SevenNet-0 (machine-learned potential) run on AsBiGa₂ in No. 115, biaxial ε_∥ = -0.75%, (110) plane finished: atomic volume = 28 A^3/atom
PBE+D3(BJ) run on 1T-HfSe₂ in No. 164, biaxial ε_∥ = -1.5%, (0001) plane finished: atomic volume = 24 A^3/atom
GGA-PBEsol run on Ga₄Mo in No. 71, at a pressure of 2 GPa finished: atomic volume = 17 A^3/atom
GGA-PBEsol run on NbMoN2 in P-6m2, at 15 GPa finished: atomic volume = 10 A^3/atom
LDA run on InN₂Sc in No. 166 finished: atomic volume = 12 A^3/atom
GGA-PBEsol run on InAlSb2 in P-4m2, -1% biaxial strain in the (110) plane finished: atomic volume = 32 A^3/atom
SevenNet-l3i5 (machine-learned potential) run on CuNi₂Sn in No. 225 finished: atomic volume = 13 A^3/atom; vs measured: volume 13.05 Å³/atom (diffraction)
GGA-PBEsol run on CsYSn2O6 in I-42m finished: atomic volume = 13 A^3/atom